DFT results

## Pb₂MgHgS₄ [Pmm2]
SevenNet-0 (machine-learned potential) results
remark: without LO-TO splitting
highest zone-center phonon frequency: 260 cm⁻¹

## HfZr₂TaSe₈ [P2/m]
r²SCAN+rVV10 results
remark: doubtful: it includes the strain energy of another functional's geometry
formation energy: -1.38 eV per atom

## Ru₃Ga₂B₂ [Cmmm], +1.2% [001] uniaxial strain
PET-OMAD-S (machine-learned potential) results
volume: 11.2 Å³ per atom

## TaNbI₆Br₂ [C2], -0.75% [010] uniaxial strain
HSE06+D3 results
longest distance from I to its first shell of neighbours: 2.907 Å
mean transverse strain: 0.206 %

## CaCu5-type lanthanum pentanickel [P6/mmm]
r²SCAN+SOC results
net magnetic moment: 0.27 μB per atom

## iodine(V) fluoride [Cmc2₁], under 4 GPa
r²SCAN+D3(BJ) results
volume: 13.5 Å³ per atom
lab value: IF5 (C2/c) at ambient pressure: volume = 15.91 Å³/atom (diffraction)

## FeCo₃Pt₃ [Cm]
MACE-MPA-0 (machine-learned potential) results
volume: 13.4 Å³ per atom

## MnCo2Pd9 [P4/mmm], on the lattice of MnCo2Ni9
hybrid DFT (HSE06) results
density of states within about 0.4 eV of the Fermi level: 0.391 states/eV per atom
spin polarisation near the Fermi level: -41.76 %
largest spin moment on one atom: 4.056 μB

## Ti₃Ru [Pm3̄n]
DFT-PBEsol results
calculated band gap: 0.00 eV

## AuCd₄ [I4/mmm]
vdW-DF3-opt2 results
density of states within about 0.2 eV of the Fermi level: 0.376 states/eV per atom

## Ga₆NP₃As₂ [Pm]
MACE-MPA-0+D3(BJ) (machine-learned potential) results
elastic Debye temperature: 353.8 K

## Sn₂Te [P6₃/mmc]
DFT-PBEsol results
remark: doubtful
density of states within about 0.2 eV of the Fermi level: 0.550 states/eV per atom